Calculated properties

compound & symmetry & system & functional & remark & result & lab value \\
\hline
MgVO$_3$ & Cmcm, No. 63 & aluminum replacing magnesium ($\mathrm{Al_{Mg}}$), 1 in 6 & HSE06 hybrid DFT & doubtful & calculated largest spacing between adjacent energy levels near the Fermi level 1.765 eV & - \\
In$_4$Al$_2$PAs$_5$ & P3m1, No. 156 & - & HSE06 hybrid DFT & - & calculated largest spacing between adjacent energy levels near the Fermi level 1.127 eV; calculated energy gap between occupied and unoccupied states 1.127 eV & - \\
BaGeAs2O8 & C2/m & - & HSE06 hybrid DFT & - & calculated largest spacing between adjacent energy levels near the Fermi level 5.127 eV; calculated energy gap between occupied and unoccupied states 5.127 eV & - \\
perovskite KTaO$_3$ & - & - & DFT-LDA & - & calculated largest spacing between adjacent energy levels near the Fermi level 1.957 eV; calculated energy gap between occupied and unoccupied states 1.957 eV & band gap 3.5 eV (powder, diffuse reflectance) \\